Simulation summary

compound, space group, method, remark, static permittivity, measured
Al2AsP, P-4m2, DFT (PBE), doubtful, 11.0, -
monoclinic BiNa3O4, #13, DFT (PBE), doubtful, 13.1, -
orthorhombic InScYN3, #47, DFT (PBEsol), doubtful, 95.2, -
trigonal Hf3Se5S, #157, PBE+D3(BJ), doubtful, 39.9, -
alpha-gallium oxide, #167, DFT (PBEsol), -, 15.0, "Ga2O3 (alpha, corundum, R-3c): static permittivity 18.01 (film, along c, 300 K, infrared ellipsometry with LST relation)"
orthorhombic ordered Hf0.5Zr0.25Ti0.25O2, #21, DFT (PBEsol), -, 20.7, -
trigonal ordered Mg0.5Cd0.25Zn0.25O, #156, DFT (PBE), doubtful, 8.7, -
In2Te5, I4/m, DFT (PBEsol), doubtful, 24.6, -
cubic perovskite potassium zinc fluoride, -, DFT (PBEsol), -, 9.9, static permittivity 8.85
rhombohedral ordered Al0.75In0.25Sb0.75As0.25, #160, DFT (PBEsol), doubtful, 15.2, -
tetragonal NaSbN2, #122, DFT (PBEsol), doubtful, 11.0, -
trigonal Pb3CaI8, #164, PBE+D3(BJ), -, 12.8, -